Calculated properties

Compound; Space group; Case; Theory; Remark; Result; measured
Cr3MnSe4; No. 10; -; WC; not the ground state; net magnetic moment 1.77 μB/atom; -
Pb4S5Sn; No. 139; P = 8 GPa; r2SCAN+rVV10; -; theoretical band gap 0.00 eV; Pb0.8Sn0.2S (alloy, Pnma) at ambient pressure: band gap 1.22 eV (295 K, diffuse reflectance)